Crystal, Symmetry, Case, Theory, Remark, Result, experimental value
orthorhombic Sr2Ni3Al9, "Cmcm, orthorhombic", -, GGA-PBE, -, maximum local spin moment 0.000 μ_B, -
SnPb3CGe3, Cm, -, SevenNet-0 (machine-learned potential), -, average volume per atom 28.9 Å3/atom, -
TiMoN2, P-3m1, -, r²SCAN, doubtful: it includes the strain energy of another functional's geometry, formation enthalpy -1.10 eV per atom, -
orthorhombic YCuOS, "Pmm2, orthorhombic", -, AM05+U, doubtful: the gap is so narrow that the bands may be crossed or inverted, theoretical minimum direct band gap 0.573 eV, -
hexagonal PtVSi, "P63/mmc, hexagonal", -, LDA, -, total magnetic moment per atom 0.03 μ_B/atom, -
tetragonal CaYGaO4, "I4mm, tetragonal", -, GW (G0W0@PBE), -, theoretical minimum direct band gap 5.758 eV, -
tetragonal NiCu2, "I4/mmm, tetragonal", (001)-plane biaxial strain: +1.6%, rev-vdW-DF2, -, average volume per atom 11.5 Å3/atom, -
orthorhombic WTaIrPt, "Pmm2, orthorhombic", at 4 GPa, r²SCAN, -, a-axis lattice constant 2.779 Å; length of lattice vector b 4.529 Å; c 4.886 Å; calculated density 20.30 g/cm³; nearest-neighbor distance averaged over all atoms 2.751 Å; shortest Ta–X distance (X in the first shell) 2.754 Å, -
orthorhombic FeNiB2, "Amm2, orthorhombic", -, PET-OMat-S (machine-learned potential), -, average volume per atom 7.9 Å3/atom, -
hexagonal Cr3TaNb2C6, "P-6, hexagonal", -, PET-OMat-S (machine-learned potential), -, Hill-averaged shear modulus G_H 103.1 GPa; Hill-averaged Young's modulus 273.3 GPa; C11 373.2 GPa; C12 239.6 GPa; C13 142.5 GPa; C33 550.6 GPa, -
orthorhombic Hg5S2Se2Te, "Imm2, orthorhombic", shear strain of +1.5% between the [010] and [100] directions, Stillinger-Weber (force field), -, E_strain 0.287 meV per atom; shear stress σ_s 0.219 GPa, -
LaYO3, R3c, -, MACE-MPA-0 (machine-learned potential), without LO-TO splitting, top zone-centre optical mode 562 cm-1, -
trigonal Zn2STe, "P3m1, trigonal", -, GGA-PBEsol, -, lowest optical phonon frequency at Γ (imaginary shown as negative) 47.88 cm-1, -
tetragonal Sr2HfNbO6, "P4/mmm, tetragonal", -, PET-OMAD-S (machine-learned potential), -, average volume per atom 13.4 Å3/atom, -
cubic WO3, -, (110)-plane biaxial strain: +1%, GW (G0W0@LDA), -, theoretical minimum direct band gap 2.282 eV, "unstrained WO3 (P21/c): smallest direct gap 3.5 eV (direct optical gap, photoelectrochemical)"
In6Sn, C2/m, -0.75% biaxial strain in the (001) plane, GGA-PBE, "doubtful: the k-mesh, or the interpolation on it, may be too coarse", DOS near E_F (about ±0.2 eV) 0.438 states/eV per atom, -
Ta, Fm-3m, -, spline MEAM (force field), -, average volume per atom 19.4 Å3/atom, "Ta (P-421m): volume 18.44 Å³/atom (295 K, diffraction)"
orthorhombic B3N2As, "Imm2, orthorhombic", -, GFN1-xTB (tight binding), -, average volume per atom 8.2 Å3/atom, -
tetragonal NaCu4S3, "P4/mmm, tetragonal", -, GGA-PBEsol, -, average volume per atom 15.8 Å3/atom, -
trigonal MgAl2CGe, "P3m1, trigonal", +1.2% strain applied along the [0001] axis, r²SCAN, -, strain averaged over the two transverse directions -0.230 %, -
RuRh4Al5, P4/m, -, PET-OMat-S (machine-learned potential), -, lowest optical phonon frequency at Γ (imaginary shown as negative) 129.2 cm-1, -
trigonal TaNbCo4, "P-3m1, trigonal", -, GGA-PBE, -, total magnetic moment per atom 0.33 μ_B/atom, -
rhombohedral AlGaSe2Te, "R3m, rhombohedral", -, LDA, -, DOS near E_F (about ±0.2 eV) 0.261 states/eV per atom, -
hexagonal InBNP, "P-6m2, hexagonal", -, PBE+D3, -, formation enthalpy 0.38 eV per atom, -